{"formula": "MgZn3Se4", "sg": "P3m1", "case": "on the lattice of MgZn3S4", "xc": "vdW-DF-cx", "mean electron effective mass [electron masses]": 0.13}
{"formula": "Cs4Pb4I3Cl9", "sg": "Pm", "xc": "DFT-HSE06", "theoretical band gap [eV]": 3.49}
{"formula": "carbon dioxide", "sg": "P4₂/mnm", "case": "at 6 GPa", "xc": "rVV10", "volume [Å³ per atom]": 10.9, "measured": "CO2 (Pa-3) at ambient pressure: volume = 14.82 Å³/atom (150 K, diffraction)"}
{"formula": "SiGeS4", "sg": "I-4", "case": "-1% biaxial strain in the (100) plane", "xc": "DFT-HSE06", "mean electron effective mass [electron masses]": 1.00}